Calculated properties

Crystal	Symmetry	System	Theory	Remark	Result	expt.
BiSb3SeTe5	Cm	neutral Sb vacancy (site 3 of 3), 30-atom cell, from the pure elements	PBE+D3(BJ)	-	formation enthalpy 2.01 eV	-
W3MoSe6Te2	P3m1	P_Se (site 1 of 6), doped with 5.56% phosphorus	LDA	-	calculated electronic gap between occupied and empty levels 0.000 eV	-
Pb2TeSe	P4/mmm	-	PBEsol	doubtful: it includes the strain energy of another functional's geometry	enthalpy of mixing ΔH_mix from the Fm-3m end members PbTe and PbSe 32.41 meV per atom	-
VNbSe4	P-6m2	Ge substituting for Nb, 1 in 4	PBE+D3(BJ)	-	electronic density of states near the Fermi level (within about 0.4 eV) 0.574 states/eV per atom; spin polarization near the Fermi level -14.96 %; net magnetic moment of the simulation cell (spin only) 3.457 μ_B; maximum site-projected spin moment 0.842 μ_B	-
HfIr3	-	(111)-cut slab, ≈9 Å thick, Hf → Zr substitution at the outermost Hf sites	PBE	-	electronic density of states near the Fermi level (within about 0.2 eV) 1.097 states/eV per atom	-
alpha-tin monoxide	-	freestanding sheet, 1 layer thick	r²SCAN+D3(BJ)	-	electron affinity 2.37 eV	SnO (P4/nmm): electron affinity 3.8 eV (printed film about 4 nm thick, UPS)
Ca2AgZn	Amm2	-	PBE	doubtful: it includes the strain energy of another functional's geometry	formation energy from the elements -0.25 eV atom⁻¹	-
LiMg2	P-3m1	Ag_Mg (next to 12 Mg), 1 out of 16	PBE	doubtful	substitution energy E_sub -0.31 eV	-
Sr2ZnN2	I4/mmm	Y_Sr, 1 out of 10	PBE	-	calculated maximum bandgap in the neighbourhood of the Fermi energy 0.654 eV; calculated electronic gap between occupied and empty levels 0.000 eV	-
Ba4AlFeNb2O12	Amm2	-	PBE	-	average bond length from Al to its 6 closest atoms 2.014 Å	-
PdPb2	I4/mcm	(101) surface, 11.1 Å film	LDA	-	γ_surf 0.78 J/m²	-
beta-indium monoselenide	-	freestanding sheet, 3L	revTPSS	-	calculated band gap 0.97 eV	bulk InSe (P63/mmc): band gap 1.34 eV (single crystal, 17 K, optical absorption edge)
6H-ZnS	P63mc	-	rVV10	-	calculated maximum bandgap in the neighbourhood of the Fermi energy 1.824 eV; calculated electronic gap between occupied and empty levels 1.824 eV	band gap 3.84 eV (6H)
GaAlSb2	P3m1	-	PBE+D3(BJ)	-	calculated band gap 0.19 eV	-
Cu5Zn2 (001) surface	C2/m	film thickness 17.5 Å	LDA	-	workfunction 4.72 eV	-
ScAlN2	P3m1	neutral Vac_Al, 36-atom simulation cell, with respect to the elemental phases	PET-OMat-S (machine-learned potential)	-	formation enthalpy 8.39 eV	-
Cu3AgI4	P-43m	-	PBE	-	formation energy from the elements -0.27 eV atom⁻¹	-
CsRbSnBr2I4	Cm	-	SevenNet-0+D3(BJ) (machine-learned potential)	doubtful: the cell and its end members may not have kept one structure	enthalpy of mixing ΔH_mix from the Imm2 end members Cs2SnBr2I4 and Rb2SnBr2I4 0.279 meV per atom	-
Ta2Nb4C3	Cm	Hf substituting for Ta (site 2 of 2), 1 in 6	RPBE	-	electronic density of states near the Fermi level (within about 0.4 eV) 0.452 states/eV per atom	-
BiNbTe4 (100) surface	Pmn2_1	film thickness 7.6 Å	PBE	-	ionization potential (IP) 4.67 eV	-
Se7S	Cm	-	PBE+D3(BJ)	-	formation energy from the elements 0.11 eV atom⁻¹	-
CoCuGa3	P3m1	-	PBEsol	doubtful: it includes the strain energy of another functional's geometry	formation energy from the elements -0.22 eV atom⁻¹	-
rocksalt sodium chloride (110) surface	-	film thickness 4.0 Å	PBE	-	γ_surf 0.27 J/m²	NaCl (Fm-3m): surface energy 0.3 J/m² (in air, splitting)
ZnInGaTe4	I-4	-	PBE	doubtful: it includes the strain energy of another functional's geometry	enthalpy of mixing ΔH_mix from the I-4 end members ZnIn2Te4 and ZnGa2Te4 1.866 meV per atom	-
TiSeTe	R3m	freestanding sheet, 2L	PBE+D3(BJ)	-	average nearest-neighbor distance 2.628 Å; thickness excluding van der Waals radii 9.979 Å; mean interlayer distance 6.571 Å	-
SnSiO4	Cmmm	(010) surface, 9.6 Å film	LDA	-	calculated lowest direct bandgap 1.537 eV	-
eta2-AlCu	C2/m	Au_Cu (site 3 of 3), 1 out of 15	LDA	-	substitution energy E_sub -0.10 eV	-
GeSiO4	P2_1	N_O (site 1 of 4), 1 out of 16	PBEsol	-	length of lattice vector a 5.039 Å; unit-cell edge length b 5.040 Å; cell length c 7.004 Å; average distance from the dopant site to its 2 nearest neighbors 1.773 Å; per-atom volume change ΔV/V0 0.610 %	-
HfTiSi2O8	I-4m2	neutral Vac_Si (site 1 of 2), supercell size: 36 atoms	PBEsol	-	calculated electronic gap between occupied and empty levels 0.062 eV	-
TiWCN	P3m1	Zr_Ti, doped with 25% zirconium	PBE	-	electronic density of states near the Fermi level (within about 0.4 eV) 0.363 states/eV per atom; spin polarization near the Fermi level -4.54 %; maximum site-projected spin moment 0.474 μ_B	-
GeSn2N4 (010) surface	P2_1/m	film thickness 5.0 Å	PBEsol	-	average nearest-neighbor distance 1.901 Å; film thickness t from the outermost nuclear positions 4.309 Å; smallest interatomic separation 1.728 Å	-
WAlN2	Cm	-	PET-OMat-S (machine-learned potential)	-	bulk modulus K 281 GPa	-